{"compound": "Cr3B4", "space_group": "#71", "method": "r2SCAN, Reuss's bound at 300 K", "r2SCAN Reuss-averaged bulk modulus at 300 K [GPa]": 204.0}
{"compound": "Mg2Co5B4", "space_group": "#69", "method": "r2SCAN, Reuss's bound at 300 K", "r2SCAN Reuss-averaged bulk modulus at 300 K [GPa]": 173.5}
{"compound": "kesterite Ag2ZnGeS4", "method": "r2SCAN, Reuss's bound at 300 K", "r2SCAN Reuss-averaged bulk modulus at 300 K [GPa]": 63.1}
{"compound": "cubic perovskite strontium metasilicate", "method": "r2SCAN, Reuss's bound at 300 K", "r2SCAN Reuss-averaged bulk modulus at 300 K [GPa]": 216.4, "expt.": "bulk modulus 211 GPa (diamond-anvil cell P-V data)"}